DFT results

* CaIrO6Ti (P-31c, trigonal): hybrid DFT (HSE06) calculated E_gap 2.00 eV
* AgAlCd2S4 (I-42m, tetragonal): hybrid DFT (HSE06) calculated E_gap 2.47 eV
* Ag5AuTe6 (C2/m, monoclinic): r2SCAN+rVV10 calculated E_gap 0.00 eV
* MnRh2S4 (Fd-3m, cubic): hybrid DFT (HSE06) calculated E_gap 1.85 eV
* Ba2FeS3 (Pnma, orthorhombic): hybrid DFT (HSE06) calculated E_gap 2.45 eV
* Y2PtSi2 (P4/mbm): hybrid DFT (HSE06) calculated E_gap 0.00 eV
* Mn5NiS8 (F-43m, cubic): hybrid DFT (HSE06) calculated E_gap 0.00 eV
* Sr2Zn(SeO3)3 (P-1): hybrid DFT (HSE06) calculated E_gap 5.44 eV
* IrRbRhSb2 (I-4m2, tetragonal): r2SCAN+rVV10 calculated E_gap 0.00 eV
* FeS3TlV (P21/m, monoclinic): DFT (r2SCAN) calculated E_gap 0.39 eV
* C8H28Cl8N4O2Sn (P-1, triclinic): r2SCAN+rVV10 calculated E_gap 3.62 eV
* K2NpS6Y2 (C2/m, monoclinic): hybrid DFT (HSE06) calculated E_gap 3.05 eV
* Bi2O6Te (P21/c, monoclinic): hybrid DFT (HSE06) calculated E_gap 4.92 eV
* Cl5MnTl2 (Cm, monoclinic): hybrid DFT (HSE06) calculated E_gap 1.91 eV
* GeV3O9 (Cc): hybrid DFT (HSE06) calculated E_gap 1.86 eV
* Np3S8SnTl2 (R3m, rhombohedral): hybrid DFT (HSE06) calculated E_gap 1.70 eV
* C4H10Cl4MoO2 (Cc, monoclinic): hybrid DFT (HSE06) calculated E_gap 1.71 eV
* C8H5N4NaO4 (P-1, triclinic): hybrid DFT (HSE06) calculated E_gap 2.43 eV
* C11H21NO4 (P21, monoclinic): hybrid DFT (HSE06) calculated E_gap 6.67 eV
* Ag5BaS4 (P-1, triclinic): hybrid DFT (HSE06) calculated E_gap 0.00 eV
* MgO6Rh2Ru (R3, rhombohedral): hybrid DFT (HSE06) calculated E_gap 1.64 eV
* BaCrN4Pu (P-1, triclinic): DFT (r2SCAN) calculated E_gap 0.66 eV
* AsCoCu (P4/nmm, tetragonal): DFT (r2SCAN) calculated E_gap 0.00 eV
* NiPd4Pt2 (Cmmm, orthorhombic): hybrid DFT (HSE06) calculated E_gap 0.00 eV
* C10H10N2S6Zn (C2/c, monoclinic): hybrid DFT (HSE06) calculated E_gap 3.30 eV
* ordered Cs0.4Na0.6Cl (Immm, orthorhombic): hybrid DFT (HSE06) calculated E_gap 5.78 eV
* Au3Ce3Sb4 (I-43d, cubic): hybrid DFT (HSE06) calculated E_gap 0.91 eV; vs experimental value: band gap 0.07 eV (polycrystal, optical reflectivity)
* MgNpCl6 (R-3): r2SCAN+rVV10 calculated E_gap 1.69 eV
* Ca3Pd2Sr4 (C2/m, monoclinic): DFT (r2SCAN) calculated E_gap 0.00 eV
* C6H3ClF3NO (P21/c, monoclinic): r2SCAN+rVV10 calculated E_gap 3.23 eV
* AlCo2Fe2GaNi2 (P-4m2, tetragonal): DFT (r2SCAN) calculated E_gap 0.00 eV
* CeK2Sc2Se6 (C2/m, monoclinic): hybrid DFT (HSE06) calculated E_gap 1.94 eV